Calculated properties

monoclinic Y<sub>2</sub>TaNbO<sub>8</sub> in C2 by hybrid DFT (HSE06) => atomic volume 12.2 Å3/atom
Y3IrNi2Al3 in P-62m by SevenNet-0 (machine-learned potential) => atomic volume 18.7 Å3/atom
cubic elemental tantalum in Im-3m by DFT (PBEsol) => atomic volume 17.7 Å3/atom [measured: volume = 18.06 Å³/atom (diffraction)]
cubic spinel zinc orthogermanate in Fd-3m by DFT (PBEsol) => atomic volume 10.4 Å3/atom [measured: Zn2GeO4 (R-3): volume = 13.41 Å³/atom (diffraction)]
tetragonal FePt<sub>2</sub>Au in P4/mmm by EAM (force field) (remark: doubtful: it relaxed to a cell whose proportions differ from the given one's by over 8%) => atomic volume 14.2 Å3/atom
ZnCdAs2O7 in P1 by DFT (r2SCAN) => atomic volume 12.7 Å3/atom
monoclinic RhRu<sub>3</sub>Ni<sub>2</sub> in Pm by DFT (PBEsol) (remark: doubtful: it relaxed to a cell whose proportions differ from the given one's by over 8%) => atomic volume 12.5 Å3/atom
GeTe3 in P4/mmm by PET-MAD-S 1.6 (machine-learned potential) => atomic volume 29.9 Å3/atom
tetragonal TiAl<sub>3</sub>N<sub>4</sub> in I4/mmm by MEAM (force field) => atomic volume 9.0 Å3/atom
monoclinic BaBi<sub>3</sub> in C2/m by DFT (PBEsol) => atomic volume 35.8 Å3/atom
cubic La<sub>3</sub>Cu<sub>4</sub>In<sub>4</sub> in I-43m by DFT (PBEsol) => atomic volume 22.3 Å3/atom
Sc4HfN5 in Immm by DFT (r2SCAN) => atomic volume 11.4 Å3/atom
monoclinic Ca<sub>6</sub>SeTe<sub>5</sub> in C2/m by DFT (r2SCAN) => atomic volume 31.5 Å3/atom
tetragonal MgHfBi in P4/nmm by DFT (PBEsol) => atomic volume 23.4 Å3/atom
hexagonal La<sub>3</sub>IrSn<sub>3</sub>Ge<sub>2</sub> in P-62m by PET-OMat-S (machine-learned potential) => atomic volume 25.5 Å3/atom
triclinic Na<sub>3</sub>Cu<sub>3</sub>P<sub>2</sub>Se<sub>7</sub>S in P1 by DFT (PBEsol) => atomic volume 22.7 Å3/atom
orthorhombic HfTi<sub>3</sub>Au<sub>4</sub> in Fmm2 by hybrid DFT (HSE06) => atomic volume 17.7 Å3/atom
tetragonal Mn<sub>2</sub>FeGeN in I4/mcm by BEEF-vdW (remark: doubtful: a missing or small moment may come from starting with too little spin, or none) => atomic volume 10.6 Å3/atom
tetragonal VRuAg<sub>2</sub> in P4/nmm by DFT (r2SCAN) => atomic volume 15.5 Å3/atom
Cs2HgSnTe4 in I-42m by hybrid DFT (HSE06) => atomic volume 41.0 Å3/atom
orthorhombic Hf<sub>2</sub>Zr<sub>10</sub>AlGaSb<sub>4</sub> in Imm2 by PET-OMAD-S (machine-learned potential) => atomic volume 21.4 Å3/atom
tetragonal TaMo in P4mm by DFT (r2SCAN) => atomic volume 16.7 Å3/atom
orthorhombic TaAu<sub>2</sub> in Cmmm by HSE12s => atomic volume 17.1 Å3/atom
orthorhombic WMoS<sub>2</sub>Se<sub>2</sub> in Pmc2<sub>1</sub> by r²SCAN+D3(BJ) => atomic volume 19.4 Å3/atom